Relaxed structures from a DFT study of interstitial W in Sc2O3 (Ia-3)

They can include metastable forms and reference structures, such as a clean host or a free molecule. Learned potentials proposed many of the starting structures, and made any amorphous part.

A periodic cell (O48Sc32W, charge +1, net moment 1 μB), relaxed in DD-RSH-CAM with forces of up to 0.18 eV/Å left:
81
Lattice="0 0 -9.8336 0 9.8336 0 9.8336 0 0" pbc="T T T"
Sc 0.002 0.01 -9.829
Sc 4.918 9.83 -9.832
O 3.531 1.297 -8.896
O 6.274 3.595 -8.92
O 1.424 6.203 -8.894
O 8.456 8.527 -8.834
O 6.201 0.96 -8.453
O 8.895 1.424 -8.545
O 0.947 3.541 -8.535
O 3.626 3.979 -8.455
O 8.528 5.912 -8.456
O 5.912 6.292 -8.528
O 3.956 8.45 -8.547
O 1.32 8.92 -8.475
Sc 4.889 2.446 -7.736
Sc 0.159 7.383 -7.73
Sc 2.803 0.024 -7.378
Sc 7.73 0.161 -7.366
Sc 7.019 4.758 -7.383
Sc 2.114 4.891 -7.37
W 7.373 7.37 -7.376
Sc 0.027 2.469 -7.012
Sc 4.758 7.365 -7.019
O 1.289 0.935 -6.294
O 8.547 3.956 -6.297
O 3.596 5.829 -6.275
O 6.224 8.835 -6.294
O 3.97 1.373 -6.213
O 5.855 3.493 -6.204
O 0.96 6.297 -6.201
O 8.835 8.456 -6.224
O 1.385 3.618 -5.853
O 6.293 6.222 -5.912
O 3.493 8.544 -5.855
O 8.475 1.32 -5.828
Sc 9.83 0.001 -4.905
Sc 2.459 2.1 -4.91
Sc 7.378 2.802 -4.892
Sc 4.913 4.904 -4.919
Sc 9.832 4.917 -4.917
Sc 2.447 7.012 -4.888
Sc 4.906 9.829 -4.914
Sc 7.366 7.73 -4.757
O 6.294 1.289 -3.979
O 3.541 3.62 -3.978
O 8.452 6.201 -3.955
O 1.374 8.535 -3.97
O 0.938 1.374 -3.621
O 8.897 3.53 -3.618
O 3.98 6.293 -3.626
O 5.83 8.474 -3.595
O 3.621 0.937 -3.541
O 6.213 3.969 -3.541
O 1.298 5.853 -3.531
O 8.545 8.894 -3.492
Sc 4.911 2.458 -2.816
Sc 0.024 7.37 -2.802
Sc 2.101 0.005 -2.46
Sc 2.815 4.909 -2.457
Sc 7.737 4.888 -2.469
Sc 7.012 0.027 -2.446
Sc 0.005 2.456 -2.1
Sc 4.892 7.378 -2.113
O 8.536 0.945 -1.374
O 1.295 3.977 -1.375
O 6.205 5.855 -1.423
O 3.618 8.896 -1.385
O 5.852 1.385 -1.297
O 3.978 3.54 -1.295
O 8.919 6.274 -1.32
O 0.935 8.455 -1.289
O 6.298 8.546 -0.96
O 1.375 1.294 -0.938
O 8.455 3.626 -0.936
O 3.541 6.213 -0.946
Sc 7.383 7.019 -0.156
Sc 7.371 2.112 -0.023
Sc 2.456 2.814 -0.005
Sc 0.012 4.918 -0.003
Sc 4.919 4.912 -0.011
Sc 2.469 7.736 -0.028

A periodic cell (O48Sc32W), relaxed in DD-RSH-CAM with forces of up to 0.17 eV/Å left:
81
Lattice="0 0 -9.8336 0 9.8336 0 9.8336 0 0" pbc="T T T"
Sc 4.93 4.913 -9.83
Sc 0.002 9.829 -9.819
Sc 4.931 9.818 -9.819
O 3.532 1.298 -8.894
O 6.284 3.59 -8.918
O 1.417 6.197 -8.893
O 8.504 8.516 -8.853
O 8.894 1.417 -8.551
O 3.94 8.456 -8.556
O 6.193 0.975 -8.458
O 0.944 3.536 -8.538
O 3.625 3.974 -8.455
O 8.517 5.894 -8.505
O 5.896 6.245 -8.516
O 1.324 8.918 -8.465
Sc 4.899 2.454 -7.735
Sc 0.121 7.358 -7.711
Sc 2.801 0.021 -7.38
Sc 7.711 0.121 -7.39
Sc 7.038 4.794 -7.359
Sc 2.116 4.893 -7.37
W 7.378 7.372 -7.37
Sc 0.017 2.461 -7.014
Sc 4.794 7.39 -7.038
O 1.291 0.941 -6.295
O 8.556 3.941 -6.291
O 3.591 5.83 -6.284
O 3.972 1.378 -6.211
O 5.856 3.498 -6.197
O 0.975 6.292 -6.193
O 8.856 8.506 -6.232
O 6.233 8.854 -6.246
O 1.384 3.616 -5.855
O 6.243 6.231 -5.894
O 3.498 8.551 -5.856
O 8.466 1.324 -5.831
Sc 9.821 0.004 -4.918
Sc 2.461 2.101 -4.911
Sc 7.379 2.8 -4.894
Sc 4.912 4.918 -4.929
Sc 9.82 4.929 -4.929
Sc 2.455 7.013 -4.898
Sc 4.919 9.819 -4.913
Sc 7.391 7.711 -4.797
O 6.295 1.29 -3.974
O 3.535 3.62 -3.975
O 1.38 8.537 -3.973
O 8.458 6.193 -3.941
O 0.941 1.38 -3.62
O 8.895 3.531 -3.617
O 3.975 6.294 -3.625
O 5.832 8.465 -3.591
O 3.621 0.939 -3.536
O 6.211 3.972 -3.536
O 1.299 5.855 -3.531
O 8.552 8.892 -3.499
Sc 4.912 2.459 -2.814
Sc 0.022 7.37 -2.8
Sc 2.101 0.004 -2.461
Sc 7.014 0.017 -2.455
Sc 2.814 4.911 -2.455
Sc 7.736 4.898 -2.461
Sc 0.004 2.455 -2.101
Sc 4.894 7.379 -2.115
O 8.538 0.943 -1.379
O 1.295 3.975 -1.38
O 6.197 5.856 -1.418
O 3.616 8.894 -1.384
O 5.855 1.384 -1.298
O 3.976 3.536 -1.294
O 8.918 6.283 -1.325
O 0.941 8.454 -1.29
O 6.291 8.555 -0.976
O 1.38 1.294 -0.94
O 8.454 3.624 -0.941
O 3.536 6.21 -0.943
Sc 7.359 7.037 -0.122
Sc 7.371 2.114 -0.021
Sc 2.455 2.814 -0.004
Sc 9.83 4.929 -0.003
Sc 2.461 7.734 -0.018

A periodic cell (O48Sc32W, charge +2), relaxed in DD-RSH-CAM with forces of up to 0.20 eV/Å left:
81
Lattice="0 0 -9.8336 0 9.8336 0 9.8336 0 0" pbc="T T T"
O 3.53 1.298 -8.898
O 6.271 3.612 -8.925
O 1.425 6.206 -8.891
O 8.381 8.537 -8.816
O 6.204 0.965 -8.451
O 8.892 1.424 -8.543
O 0.95 3.542 -8.532
O 3.63 3.986 -8.459
O 5.936 6.37 -8.535
O 3.951 8.45 -8.546
O 1.302 8.922 -8.478
O 8.536 5.935 -8.374
Sc 4.882 2.448 -7.738
Sc 0.19 7.387 -7.728
Sc 2.797 0.028 -7.381
Sc 7.728 0.188 -7.363
Sc 7.019 4.721 -7.387
Sc 2.118 4.886 -7.368
W 7.377 7.378 -7.373
Sc 0.034 2.467 -7.012
Sc 4.723 7.361 -7.02
O 6.211 8.814 -6.373
O 1.286 0.928 -6.29
O 8.546 3.95 -6.297
O 3.613 5.825 -6.271
O 3.966 1.372 -6.218
O 5.857 3.488 -6.205
O 0.965 6.298 -6.203
O 8.817 8.381 -6.211
O 1.386 3.616 -5.851
O 6.369 6.211 -5.936
O 3.489 8.543 -5.858
O 8.478 1.3 -5.827
Sc 0.01 0.005 -4.885
Sc 4.886 0.008 -4.91
Sc 2.458 2.101 -4.911
Sc 7.381 2.797 -4.888
Sc 0.009 4.907 -4.907
Sc 4.911 4.886 -4.908
Sc 2.449 7.01 -4.88
Sc 7.364 7.726 -4.727
O 6.29 1.285 -3.987
O 3.546 3.62 -3.979
O 1.374 8.531 -3.966
O 8.451 6.203 -3.95
O 0.936 1.371 -3.62
O 8.898 3.528 -3.617
O 3.988 6.288 -3.63
O 5.828 8.477 -3.615
O 3.62 0.935 -3.545
O 6.217 3.965 -3.542
O 1.299 5.851 -3.529
O 8.543 8.89 -3.49
Sc 4.912 2.457 -2.815
Sc 0.029 7.368 -2.797
Sc 2.101 0.004 -2.458
Sc 2.815 4.91 -2.458
Sc 7.738 4.88 -2.467
Sc 7.011 0.034 -2.448
Sc 0.004 2.458 -2.1
Sc 4.887 7.38 -2.119
O 8.532 0.949 -1.374
O 1.295 3.98 -1.369
O 6.206 5.858 -1.426
O 3.617 8.897 -1.387
O 5.851 1.387 -1.298
O 3.98 3.546 -1.295
O 8.923 6.271 -1.301
O 0.929 8.459 -1.286
O 6.299 8.545 -0.966
O 1.371 1.296 -0.936
O 8.459 3.629 -0.928
O 3.542 6.216 -0.95
Sc 7.386 7.021 -0.191
Sc 0.007 0.029 -0.01
Sc 4.907 0.007 -0.009
Sc 7.369 2.117 -0.028
Sc 2.458 2.814 -0.004
Sc 0.028 4.906 -0.004
Sc 4.907 4.911 -0.027
Sc 2.468 7.737 -0.035
